DFT results

MnSSe in P2/m by rev-vdW-DF2 → avg. NN distance at the Mn site (6 neighbors) 2.389 Å
Ga4PbSi in R3m, +2% uniaxial strain along [0001] by GGA-PBEsol → mean transverse strain ε_trans -0.698 %
Cu in Fm-3m, at 8 GPa by GGA-PBEsol (remark: doubtful) → relative change in volume ΔV/V_0 -4.254 %
CoNbS4 in P-6m2 by PET-OMat-S (machine-learned potential) (remark: doubtful: it includes the strain energy of another functional's geometry) → E_form -0.57 eV per atom
Na5InSe2S2 in P21, +1% uniaxial strain along [001], other dimensions held by GGA-PBEsol → hole conductivity effective mass (directional harmonic mean) 0.560 m_e, E(ε) − E(0) 0.155 meV/atom, σ (uniaxial, tension positive) 0.413 GPa
CsGeI3 in R3m by GW (G0W0@PBE) → computed direct band gap 0.750 eV; vs experimental value: band gap 1.6 eV
VIrSi in F-43m by WC → volume per atom 15.4 Å3/atom
AgAu3Se2 in R-3m by PET-MAD-S 1.6 (machine-learned potential) → elastic tensor component C11 96.78 GPa, elastic tensor component C12 88.10 GPa, elastic tensor component C13 78.58 GPa, elastic tensor component C33 98.93 GPa, elastic tensor component C44 -8.47 GPa